Benchmark for Rb2ThF6 (P-62m)

### Volume
| source | value | notes |
|---|---|---|
| SevenNet-0 (machine-learned potential) | 18.1 Å³/atom | calculated |
| DFT-HSE06 | 17.68 Å³/atom | calculated |
| DFT-PBE | 18.14 Å³/atom | calculated |
| DFT-r2SCAN | 17.34 Å³/atom | calculated |
| r2SCAN+rVV10 | 16.95 Å³/atom | calculated |
| DFT (LDA) | 16.09 Å³/atom | calculated |
| DFT-PBEsol | 17.1 Å³/atom | calculated |
| r2SCAN0 | 17.15 Å³/atom | calculated |
| measured | 17.29 Å³/atom | diffraction |

### Lattice constant c
| source | value | notes |
|---|---|---|
| DFT-r2SCAN | 3.837 Å | calculated |
| measured | 3.83 Å | hexagonal |

### Lattice constant a
| source | value | notes |
|---|---|---|
| DFT-r2SCAN | 6.853 Å | calculated |
| measured | 6.85 Å | hexagonal |